Calculated properties

| compound | symmetry | system | method | Curie temperature by the fit to orders [K] | measured |
|---|---|---|---|---|---|
| CrSc2MnO7 | No. 12 | transition: Curie | r2SCAN+U fit to orders, Monte Carlo | 127 | - |
| CrVTeBr3 | Pmc21 | - | r2SCAN+U+rVV10 fit to orders, Monte Carlo | 206 | - |
| manganese trifluoride | No. 15 | - | r2SCAN+U fit to orders, Monte Carlo | 144 | - |
| Cr2LiO4 | No. 91 | transition: Curie | r2SCAN+U fit to orders, Monte Carlo | 69 | - |
| RuCrMg2O6 | No. 146 | transition: Curie | r2SCAN+U fit to orders, Monte Carlo | 192 | - |
| Cr3PbTlSe6 | No. 5 | - | r2SCAN fit to orders, Monte Carlo | 138 | - |
| YCrO4 | I41/amd | - | r2SCAN+U fit to orders, Monte Carlo | 42 | Curie temperature 9.2 K (by magnetic susceptibility) |
| CrPdRbF6 | No. 216 | - | r2SCAN+U fit to orders, Monte Carlo | 153 | - |
| Mn7SiO12 | No. 137 | transition: Curie | r2SCAN+U fit to orders, Monte Carlo | 270 | - |
| Cr2LiF6 | No. 1 | - | r2SCAN+U fit to orders, Monte Carlo | 34 | - |
| NiP3O9 | No. 1 | - | r2SCAN fit to orders, Monte Carlo | 8 | - |
| CrMnRbSe2 | No. 119 | transition: Curie | r2SCAN fit to orders, Monte Carlo | 560 | - |
| CrKBr3 | No. 62 | - | r2SCAN fit to orders, Monte Carlo | 237 | - |
| ferrous fluoride | No. 12 | transition: Curie | r2SCAN+U fit to orders, Monte Carlo | 50 | FeF2 (amorphous): Curie temperature 21 K |
| VMn2F6 | No. 149 | transition: Curie | r2SCAN+U fit to orders, Monte Carlo | 65 | - |
| vanadium dioxide | No. 14 | transition: Curie | r2SCAN fit to orders, Monte Carlo | 174 | - |
| Cr2V3Se6 | R3 | transition: Curie | r2SCAN fit to orders, Monte Carlo | 325 | - |
| rhombohedral lanthanum cobalt manganite | - | - | r2SCAN+U fit to orders, Monte Carlo | 241 | La2CoMnO6 (double perovskite, P21/c): Curie temperature 230 K |
| NbFeF6 | No. 2 | - | r2SCAN+U fit to orders, Monte Carlo | 52 | - |
| CGT | No. 148 | - | r2SCAN+rVV10 fit to orders, Monte Carlo | 127 | Curie temperature 65 K (thin flake, before ionic-gel gating, approximate) |
| FeOCl | Cm | transition: Curie | r2SCAN+U fit to orders, Monte Carlo | 239 | - |
| CrAlSe3 | No. 164 | - | r2SCAN+rVV10 fit to orders, Monte Carlo | 300 | - |
| CrFeF6 | No. 148 | transition: Curie | r2SCAN+U fit to orders, Monte Carlo | 97 | - |
| FeCsO2 | No. 186 | transition: Curie | r2SCAN+U fit to orders, Monte Carlo | 860 | - |